First-principles data

According to PBEsol, TiZr2Hf3N6 (space group C2/m) has a volume of 11 Å³ per atom.
According to PBE+U, V2Nb2Ba5O15 (space group P-3m1) has a volume of 14 Å³ per atom.
At the optB88-vdW level, Si7Ge4Sn3 (space group Cm) shows a volume of 25 Å³ per atom.
According to PBEsol, GeTaCSn (space group P3m1) has a volume of 19 Å³ per atom.
At the PBEsol level, Pt4NiCo2Ir (space group P4/mmm) shows a volume of 14 Å³ per atom.
According to PBE+D3, Cs2SeBr6 (space group Fm-3m) (+1.2% uniaxial strain along [111]) has a volume of 37 Å³ per atom.
According to PBEsol, Hg10SSe8Te (space group Cm) has a volume of 29 Å³ per atom.
According to PBE, PbSi4Ge5 (space group I-4m2) (+1% biaxial strain in the (001) plane) has a volume of 24 Å³ per atom.
At the PBEsol level, Si4CSn3 (space group Pm) (at 2 GPa) shows a volume of 21 Å³ per atom.
At the PET-OMAD-S (machine-learned potential) level, TiHfCN (space group R3m) (+1.5% uniaxial strain along [0001]) shows a volume of 11 Å³ per atom.
At the CHGNet 0.3.0 (machine-learned potential) level, Ta3Ti2WN6 (space group P3) shows a volume of 11 Å³ per atom.
According to MACE-MPA-0 (machine-learned potential), cubic perovskite SnSrO3 (at 5 GPa) has a volume of 13 Å³ per atom. In experiments on SnSrO3 (Pnma) at ambient pressure, the volume is 13.07 Å³/atom (diffraction).
According to CHGNet 0.3.0 (machine-learned potential), Y2O3 (space group P-42_1c) (+1.6% biaxial strain in the (110) plane) has a volume of 19 Å³ per atom. Experiment gives unstrained Y2O3 (Ia-3) a volume of 14.87 Å³/atom (diffraction).
At the PBE+D3 level, Sb2Se2Te (space group R-3m) shows a volume of 29 Å³ per atom. Measurements on Sb2Se2Te (R3m) find a volume of 28.79 Å³/atom (diffraction).
According to MACE-MPA-0 (machine-learned potential), α-PbO2-type SnO2 (space group Pbcn) has a volume of 12 Å³ per atom. In experiments on SnO2 (P42/mnm), the volume is 11.91 Å³/atom (diffraction).
According to PBE, ilmenite BiNaO3 (space group R-3) (at 3 GPa) has a volume of 14 Å³ per atom. Experimentally, BiNaO3 (R-3) at ambient pressure has a volume of 14.31 Å³/atom (diffraction).
At the vdW-DF-cx level, PbSe (space group Pm-3m) shows a volume of 26 Å³ per atom. In the lab, PbSe (Fm-3m) shows a volume of 28.45 Å³/atom (120 K, diffraction).
At the PBEsol level, InGaO3 (space group R32) shows a volume of 11 Å³ per atom. Experimentally, InGaO3 (P63/mmc) has a volume of 11.42 Å³/atom (diffraction).
At the r2SCAN level, InN (at 3 GPa) shows a volume of 15 Å³ per atom. Experimentally, InN (P63mc) at ambient pressure has a volume of 15.39 Å³/atom (diffraction).
According to RPBE, L10 ZnPt has a volume of 15 Å³ per atom. As measured, it has a volume of 14.40 Å³/atom (diffraction).
At the PET-OMAD-S (machine-learned potential) level, MgZn2O3 (space group P3m1) (+3% biaxial strain in the (0001) plane) shows a volume of 12 Å³ per atom.
At the PBE+D3 level, ordered Sn0.5Ge0.25Si0.25 (space group P-4m2) (-0.5% biaxial strain in the (001) plane) shows a volume of 29 Å³ per atom.
According to PBE, SiIn (space group I-4m2) has a volume of 22 Å³ per atom.
At the r2SCAN+D3(BJ) level, ordered InTe0.5Se0.5 (space group P-6m2) (+3% biaxial strain in the (0001) plane) shows a volume of 34 Å³ per atom.
At the MACE-MPA-0 (machine-learned potential) level, B6N3AsP2 (space group Cm) shows a volume of 9 Å³ per atom.
At the r2SCAN level, Ga4C (space group R-3m) (-0.5% biaxial strain in the (0001) plane) shows a volume of 18 Å³ per atom.
At the PBE level, AuCuPb4Sn4 (space group C2) (+2% biaxial strain in the (001) plane) shows a volume of 28 Å³ per atom.
At the LDA level, CaB6 (space group Pm-3m) (-2.25% uniaxial strain along [001]) shows a volume of 10 Å³ per atom. Experiment gives unstrained CaB6 (Pm-3m) a volume of 10.17 Å³/atom (diffraction).
According to MACE-MPA-0 (machine-learned potential), CuAgO4 (space group Imma) (-1% uniaxial strain along [010]) has a volume of 14 Å³ per atom.
At the PBEsol level, HfSiSe (space group P4/nmm) shows a volume of 18 Å³ per atom. As measured, it has a volume of 18.27 Å³/atom (diffraction).
According to PET-MAD-S 1.6 (machine-learned potential), Bi2Sn3 (space group Pn-3m) has a volume of 38 Å³ per atom.
According to GFN1-xTB (tight binding), Ti5CN4 (space group I4/m) has a volume of 9 Å³ per atom.